Computed values

When a neutral sulfur-on-selenium antisite defect (S_{Se}) in Hf3S4Se2 (P31m) (supercell of 27 atoms) is calculated with DD-PBE0+SOC, the calculated widest gap near the Fermi level is 1.499 eV and the calculated gap between filled and empty levels is 1.499 eV.

We ran HSE on a substitutional selenium impurity at the sulfur site (Se_{S}) in Pb2SnSTe2 (P-3m1) (substitution level 1/4) and found that its calculated widest gap near the Fermi level is 0.629 eV and its calculated gap between filled and empty levels is 0.629 eV.

When a neutral vacancy on the tellurium sublattice (V_{Te}) in SrAg2Te2 (P-3m1) (supercell of 45 atoms) is calculated with HISS, the calculated widest gap near the Fermi level is 2.298 eV and the calculated gap between filled and empty levels is 2.298 eV.

When As substituting for Mo in BaMoO4 (C2/c) (1 in 4) is calculated with GGA-PBEsol, the calculated widest gap near the Fermi level is 3.779 eV and the calculated gap between filled and empty levels is 0.000 eV. Measurements on undoped BaMoO4 (scheelite, I41/a) find an optical gap of 4.3 eV (powder, solid-state synthesis at 900 C, crystallite size 154 nm, UV-Vis absorption).

When Na2MnTeO6 (R3) is calculated with HSE12s, the calculated widest gap near the Fermi level is 4.273 eV, the calculated gap between filled and empty levels is 4.273 eV and the largest spin moment on one atom is 2.898 μB.

We ran HISS+SOC on Al substituting for Ga (next to 1 Ga and 3 Se) in a sheet of Ga3TeSeS (1 in 18) and found that its calculated widest gap near the Fermi level is 2.510 eV and its calculated gap between filled and empty levels is 2.510 eV.

When a neutral vacancy on the silver sublattice (V_{Ag}) in ScAgTe2 (P-42_1m) (supercell of 32 atoms) is calculated with HSE (remark: doubtful: the k-mesh, or the interpolation on it, may be too coarse), the calculated widest gap near the Fermi level is 0.968 eV.

When CdZn3S3Se (Pmm2) is calculated with DD-r2SCANH, the calculated widest gap near the Fermi level is 3.064 eV and the calculated gap between filled and empty levels is 3.064 eV.

We ran HSE06+D3(BJ) on a neutral vacancy on the selenium sublattice (V_{Se}) (site 3 of 3) in PdSe6Br2 (P-1) (supercell of 27 atoms) and found that its calculated widest gap near the Fermi level is 1.455 eV and its calculated gap between filled and empty levels is 1.455 eV.

We ran HISS on Pb substituting for Ga in Ca3Ga2P4 (C2/c) (12.5% Pb) (remark: doubtful) and found that its calculated widest gap near the Fermi level is 0.653 eV.

We ran CAM-B3LYP on a neutral Zn vacancy (site 4 of 4) in Mg4Zn4S7Se (Pm) (32-atom cell) (remark: doubtful) and found that its calculated widest gap near the Fermi level is 3.589 eV.

When a substitutional oxygen impurity at the nitrogen site (O_{N}) in KTaN2 (I-42d) (substitution level 1/16) is calculated with HSE, the calculated widest gap near the Fermi level is 3.515 eV and the calculated gap between filled and empty levels is 0.000 eV. As measured, undoped KTaN2 (Pbca) has a band gap of 2.5 eV (powder, diffuse reflectance).